Simulation summary

Ge3Li2Ni (P6_3/mmc) was studied in DFT (r2SCAN), where its solar absorptance of a flat surface equals 35 %, its plasmonic figure of merit −ε′/ε″ at 250 nm equals 0.51, its reflectivity R(λ = 250 nm) equals 54 %, its visible light transmission (VLT) at 10 nm film thickness equals 19 %, its reflectivity difference ΔR between polarisations at λ = 250 nm equals 9 points and its principal plasma energy ratio ħω_p,mid/ħω_p,max equals 1. Within r²SCAN with spin-orbit coupling, Br2Ge2H4O (R3m) is found to have a VBM spin splitting (r2SCAN) of 0.000 meV, a r2SCAN Rashba coefficient αR at the valence band maximum of 0.00 eV Å, a r2SCAN spin splitting at the conduction band minimum of 0.000 meV, a r²SCAN conduction-band-edge Rashba constant of 0.13 eV Å and a single-axis share of the spin texture at the conduction band minimum in r²SCAN of 50 %. HgZnVO4(OH) (Pnma) was studied in r²SCAN+rVV10, where its E_f equals -1.69 eV per atom. Within DFT (r2SCAN), O6PVZn (P1) is found to have a V/N of 14.7 Å³/atom. Within optB86b-vdW, PbSb2Te4 (R-3m) is found to have an E_f of -0.20 eV per atom. CuS (P-6m2) was studied in DFT (r2SCAN), where its V/N equals 16.9 Å³/atom. In experiments on CuS (P63/mmc), the volume is 16.82 Å³/atom (55 K, diffraction). Within r²SCAN, of the electrons alone, at long wavelengths, Cl5CsLi3Na (Pmc2_1) is found to have a RI of 1.561 and a double refraction of 0.017. BeBrCs3I4 (I4/mcm) was studied in DFT (r2SCAN), where its E_f equals -1.50 eV per atom. Within r²SCAN+rVV10 (on a learned potential's structures, which DFT didn't relax again where its forces were small, with any size correction from that potential's own relaxations), CuTh2Te6 (Pm) (ion: Cu, by: vacancy, directions: 1) is found to have a Cu vacancy migration barrier of 0.51 eV. Mo6NaTe8 (R-3) was studied in DFT (r2SCAN), where its calculated energy gap equals 0.00 eV. Within DFT (r2SCAN), AlOs2Si (Fm-3m) is found to have an attenuation length at a wavelength of 30.4 nm from time-dependent DFT of 27.5 nm, an attenuation length at a wavelength of 58.4 nm from time-dependent DFT of 6.4 nm, a TD-DFT reflectivity R at λ = 30.4 nm of 1.12 % and a TD-DFT reflectivity R at λ = 58.4 nm of 39.0 %. Within hybrid DFT (HSE06), Be4S5Zn (P2_1) is found to have a V/N of 15.3 Å³/atom. Ge2Mg2O7Sr (Cmcm) was studied in DFT (r2SCAN), where its magnetization M equals 0.00 μ_B/atom. Within G0W0@r²SCAN (without spin-orbit coupling, for such light atoms), K2O2 (Cmce) is found to have a calculated spin-orbit-corrected G0W0 minimum direct gap of 5.55 eV and a calculated energy difference between the lowest direct and fundamental quasiparticle gaps (G₀W₀ including spin–orbit coupling) of 0.17 eV. Within DFT (PBEsol), Hf3KN4 (R-3m) is found to have a resistivity ρ at 300 K of 126.5 μΩ cm. Within DFT (PBEsol), CO3Pb (R3m) is found to have a V/N of 13.1 Å³/atom. In experiments on CO3Pb (Pnma), the volume is 13.50 Å³/atom (diffraction). Within DFT (r2SCAN), SbTe3Y4 (Pm-3m) is found to have a crystal density of 6.07 g/cm³, a decomposition energy (negative if stable) of 15 meV per atom, a cohesive energy of the solid of 4.75 eV per atom and a N(EF) of 0.51 per eV per atom. LaNiN (P42/mmc) was studied in r²SCAN+rVV10, where its magnetization M equals 0.00 μ_B/atom. TlLa2IO8 (C2/m) was studied in hybrid DFT (HSE06), where its calculated energy gap equals 3.12 eV. Within r²SCAN+rVV10, Cl2Hg3P2 (C2/m) is found to have a V/N of 29.2 Å³/atom. Ca2HgAl2 (I4/mmm) (wavelength: 532, thickness: 10) was studied in PBEsol, for the best-conducting or the mean polarisation, where its lowest plasmon energy (best-conducting or mean polarization) equals 10.99 eV. Within r²SCAN+rVV10, hexagonal HgO (P3_121) is found to have a calculated energy gap of 1.57 eV. In experiments on HgO (Pnma), the band gap is 2.19 eV (photoconductivity). B4Cl2NbTi2 (P-3m1) was studied in r²SCAN+rVV10, from the optical spectrum, where its Drude plasma frequency equals 3.42 eV. Within DFT (r2SCAN), alpha-O6SrTa2 is found to have an E_f of -3.30 eV per atom. Within PBEsol, from the optical spectrum, C54 TiSi2 (Fddd) (wavelength: 633, thickness: 10) is found to have a Drude plasma frequency of 5.14 eV. Measurements on it find a plasma energy of 4.2 eV (optical). CrIS (P4_2/mmc) (transition: Curie) was studied in r²SCAN+rVV10 fit to orders, Monte Carlo, where its Curie temperature from energy mapping equals 128 K. Within DFT (r2SCAN), SrRu2Sb2 (I4/mmm) is found to have an E_f of -0.51 eV per atom. AgLi2Sn2 (I4_1/amd) was studied in DFT (r2SCAN), where its a* minus b* in the CIE L*a*b* colour space equals -3. Within r²SCAN, of the electrons alone, at long wavelengths, H2LiO4P (Cc) is found to have a RI of 1.521 and a double refraction of 0.066. HgO2Rb2 (I4/mmm) was studied in hybrid DFT (HSE06), where its magnetization M equals 0.00 μ_B/atom. AlCOSc (R-3m) was studied in DFT (r2SCAN), where its E_f equals -1.76 eV per atom. Within DFT (r2SCAN), ClH4N phase III is found to have a magnetization M of 0.00 μ_B/atom.